CaSF (C2/m) by DFT (PBEsol) => cell volume per atom 18.2 A^3/atom
PtNi2Ge4 (R-3m), +1.2% biaxial strain in the (0001) plane by DFT (PBEsol) => cell volume per atom 15.4 A^3/atom
Ir2PtGa3 (P4/mmm) by r2SCAN meta-GGA => cell volume per atom 14.2 A^3/atom
MoS2 (molybdenum(IV) sulfide) (R-3m) by rev-vdW-DF2 => cell volume per atom 17.5 A^3/atom [measured: MoS2 (R3m): volume = 17.61 Å³/atom (diffraction)]
TiCu6Al6 (Immm) by PET-OMat-S (machine-learned potential) => cell volume per atom 13.9 A^3/atom
PdSe5 (C2/m) by TM (remark: doubtful: it relaxed to a cell whose proportions differ from the given one's by over 8%) => cell volume per atom 22.4 A^3/atom
MgInF5 (C2/c) by HSE06 hybrid DFT => cell volume per atom 13.2 A^3/atom
PtAg (R-3m), +1% biaxial strain in the (0001) plane by r2SCAN meta-GGA => cell volume per atom 16.2 A^3/atom
Ca2HfTiO6 (I4/m) by r2SCAN meta-GGA => cell volume per atom 12.0 A^3/atom
2H-indium(III) arsenide by GFN1-xTB (tight binding) => cell volume per atom 28.1 A^3/atom [measured: InAs (F-43m): volume = 27.79 Å³/atom (diffraction)]
AgInTe2 (I-42d), +1% biaxial strain in the (100) plane by CHGNet 0.3.0 (machine-learned potential) => cell volume per atom 35.2 A^3/atom [measured: unstrained AgInTe2 (I-42d): volume = 33.02 Å³/atom (diffraction)]
Au2CuAlTe4 (Aem2), at 0.5 GPa by PET-OMat-S (machine-learned potential) => cell volume per atom 29.0 A^3/atom
W3C (tritungsten carbide) (Pnma) by PET-OMat-S (machine-learned potential) => cell volume per atom 13.2 A^3/atom
Pd20AgAu3 (I4/mmm), +2.4% uniaxial strain along [110] by PET-OMat-S (machine-learned potential) => cell volume per atom 15.8 A^3/atom
TiNbW2Ru4Co8 (I4mm) by DFT (PBEsol) => cell volume per atom 12.2 A^3/atom
Mg2TiAl (P4/mmm) by SG4 => cell volume per atom 18.2 A^3/atom
Co2Pt3Cu2 (R3m) by DFT (PBEsol) (remark: doubtful) => cell volume per atom 13.0 A^3/atom
Bi2Sb2Se3Te3 (R-3m), R-3m order with 0% unlike pairs by r2SCAN+D3(BJ) => cell volume per atom 30.8 A^3/atom
Mo4IrRhCu2 (P4/mmm), -4.5% biaxial strain in the (001) plane by r2SCAN meta-GGA => cell volume per atom 13.5 A^3/atom
PdSi2 (Pnnm) by DFT (PBEsol) => cell volume per atom 15.6 A^3/atom
δ-tantalum mononitride, at 7.5 GPa by OFR2 => cell volume per atom 10.4 A^3/atom [measured: TaN (P6/mmm) at ambient pressure: volume = 11.31 Å³/atom (diffraction)]
kesterite-type copper zinc tin sulfide by PET-OMat-S (machine-learned potential) => cell volume per atom 20.3 A^3/atom [measured: volume = 20.02 Å³/atom (293 K, diffraction)]
MgIn2CdCl6 (R3) by PET-OMAD-S (machine-learned potential) => cell volume per atom 25.3 A^3/atom
C4H20B4F2N2O6 (P-1), at 3 GPa by HSE06+D3(BJ) => cell volume per atom 7.2 A^3/atom
L12 NbCo3 (Pm-3m), -1.6% uniaxial strain along [001] by DFT (PBEsol) => cell volume per atom 11.5 A^3/atom
InB4N2P3 (R3m) by r2SCAN+rVV10 => cell volume per atom 11.2 A^3/atom
Hf3Pt2NiGe3 (P3m1) by HSE06 hybrid DFT => cell volume per atom 18.4 A^3/atom
α-cadmium diphosphide, +1% biaxial strain in the (100) plane by DFT (PBEsol) => cell volume per atom 23.1 A^3/atom [measured: unstrained CdP2 (Pna21): volume = 23.07 Å³/atom (diffraction)]
Hf2SnSe4Te2 (C2/m) by rev-vdW-DF2 => cell volume per atom 27.8 A^3/atom
MnAl (manganese aluminum) (Pm-3m), +1.6% biaxial strain in the (001) plane by DFT (PBEsol) => cell volume per atom 12.4 A^3/atom
C4H4As8 (P21/c), at 2 GPa by r2SCAN+D3(BJ) => cell volume per atom 15.9 A^3/atom
PbHg2ZnTe4 (I-4) by r2SCAN meta-GGA => cell volume per atom 36.4 A^3/atom